Within DFT (r2SCAN), palladium thiophosphate [P-3m1, No. 164] is found to have a volume per atom of 24.3 Å³ per atom. In the lab, it shows a volume of 22.54 Å³/atom (diffraction). AlB2-type hafnium diboride [P6/mmm, No. 191] was studied in DFT (r2SCAN), where its modulus of elasticity in shear (isotropic) equals 252 GPa, its polycrystalline elastic modulus E equals 570 GPa, its isotropic transverse contraction ratio equals 0.131, its elastic constant C<sub>11</sub> equals 620 GPa, its elastic constant C<sub>12</sub> equals 64.7 GPa and its elastic constant C<sub>13</sub> equals 124 GPa. Measurements on it find a shear modulus of 228 GPa, a Young's modulus of 500 GPa (298 K) and a Poisson's ratio of 0.12 (298 K). K<sub>4</sub>Si<sub>23</sub> [Pm-3n, No. 223] was studied in PBE0, where its Θ<sub>D</sub> equals 577 K. Experiment gives it a Debye temperature of 577 K (type-I clathrate). Within OFR2, weissbergite (thallium antimony sulfide) [P-1, No. 2] is found to have an E<sub>f</sub> of -0.37 eV atom⁻¹. Within HSE06+D3, Ba<sub>2</sub>Cl<sub>2</sub>Cu<sub>3</sub>O<sub>4</sub> [I4/mmm, No. 139] is found to have a local spin moment on Cu of 0.72 μB. As measured, it has an ordered moment of 0.58 μB (for Cu, 5 K, neutron powder diffraction). FeSi-type GeRu was studied in RPBE, where its volume per atom equals 14.9 Å³ per atom. Within HSEsol, Ba<sub>3</sub>GeS<sub>5</sub> [Pnma, No. 62] is found to have an E<sub>f</sub> of -1.81 eV atom⁻¹. Within optB86b-vdW, B2CeCo3 [P6/mmm] is found to have a magnetization M of 0.00 μB/atom. Within OFR2, Rh<sub>2</sub>Si [Pnma, No. 62] is found to have a volume per atom of 13.0 Å³ per atom. Within r2SCAN's gap plus its shift to 300 K, by r2SCAN's harmonic phonons, and in part a learned potential's expansion of a structure that it relaxed and DFT didn't, chalcopyrite silver gallium diselenide (on the r2SCAN structure) is found to have a calculated energy band gap of 0.79 eV. Measurements on it find a band gap of 1.79 eV. perovskite CMgNi<sub>3</sub> was studied in optB88-vdW, where its speed of sound for longitudinal waves equals 6.19 km s⁻¹, its S-wave velocity V<sub>S</sub> equals 2.83 km s⁻¹ and its Θ<sub>D</sub> equals 412 K. Experiment gives it a Debye temperature of 287 K (cubic anti-perovskite). monoclinic chromium monosulfide was studied in DFT-PBE, where its E<sub>f</sub> equals -0.51 eV atom⁻¹. When CrS (C2/c) is measured, the formation enthalpy is -155.6 kJ/mol, or -0.8063 eV/atom (monoclinic, 298 K). pyrite-type manganese ditelluride was studied in r2SCAN0, where its calculated minimum vertical gap between the valence and conduction bands equals 1.94 eV. BaGd2CuO5 [Pnma] was studied in B3LYP, where its E<sub>f</sub> equals -2.89 eV atom⁻¹. Cs2HgSn3S8 [P212121] was studied in HSE06, corrected for spin-orbit coupling, where its calculated minimum vertical gap between the valence and conduction bands equals 2.91 eV. In the lab, it shows a band gap of 2.72 eV (orthorhombic). Within rev-vdW-DF2, Ru2VSi [Fm-3m] is found to have a local spin moment on V of 0.79 μB.